DFT results

compound	space group	system	method	result	measured
Sc₄SbSeBr₄	P3m1	-	r²SCAN	net magnetic moment μ 0.00 μB/atom	-
Sc₇As₅Te₂	R3̄m	-	PBEsol	calculated band-gap energy 0.00 eV	-
Cr₂P₂O₇	C2/c	-	PBEsol+U	static dielectric constant κ 6.6	-
TiSiTe	P4/nmm	-	PBEsol	electrical resistivity due to phonon scattering at 300 K along the least resistive direction, with spin-orbit interaction 22.81 micro-ohm cm; resistivity anisotropy ρ_max/ρ_min with SOC 6.68; phonon-limited resistivity at 77 K from the Ziman formula, including spin-orbit coupling 3.51 micro-ohm cm; phonon-limited TCR at 300 K with SOC 0.401 % per K; τ_Drude (300 K, SOC) 46.4 fs; ħω_p (PBEsol+SOC) 1.82 eV	-
Sc₂SeS	P6₃/mmc	(101̄1) surface	r²SCAN	surface energy σ 1.04 J m-2	-
MgNiMnF₆	Pmn2₁	(010) surface	r2SCAN+U	surface energy σ 0.78 J m-2	-
InSCl	P3m1	-	r2SCAN+rVV10	incompressibility 26 GPa	-
Zr₅Ti₄	P6/mmm	-	r2SCAN, from the Fermi surface	direction-averaged plasma frequency 2.59 eV	-
ZrCl₂	P6₃/mmc	-	HSE06+D3	E_form -1.94 eV atom⁻¹	ZrCl2 (phase not stated): formation enthalpy = -502 kJ/mol, or -1.734 eV/atom (298.15 K)
Ca₂Al₂O₅	P3̄m1	-	r²SCAN	net magnetic moment μ 0.00 μB/atom	-
K₂AgAlSb₂	Ibam	-	r²SCAN	E_form -0.47 eV atom⁻¹	-
γ-NaAsSe₂	Pc	-	r2SCAN+rVV10	calculated band-gap energy 1.34 eV	band gap = 1.75 eV (powder, optical absorption edge)
ScGe₃	Pm3̄m	-	r²SCAN	average volume per atom 18.1 Å3/atom	-
Zn₃SiP₂Se₂	P4̄m2	-	HSE06	calculated band-gap energy 1.45 eV	-
Na2NiBeGa4As3	R3m	spin-orbit: if heavy	r²SCAN	r2SCAN resistivity of a square wire of width 8 nm at 300 K, including any spin-orbit correction 32.5 micro-ohm cm	-
ScGa₂RhO₆	R3̄m	temperature: 300	HSE06	κ_L along the highest-κ_L direction (BTE, HSE06, 300 K) 30.88 W/(m·K); isotropic average of κ_l at 300 K in the absence of isotopic disorder (HSE06 Boltzmann transport calculation) 25.53 W/(m·K); 4-phonon scattering normalised by total scattering for heat-transporting modes at 300 K (phonon Boltzmann equation, HSE06 hybrid DFT) 5.6 %; Λ_50 at 300 K (phonon BTE, HSE06) 44.7 nm; 300 K lattice thermal conductivity (LTC) along a from the Peierls–Boltzmann equation using HSE06 30.88 W/(m·K); lattice thermal conductivity along the b axis at 300 K from the Boltzmann transport equation with HSE06 30.88 W/(m·K)	-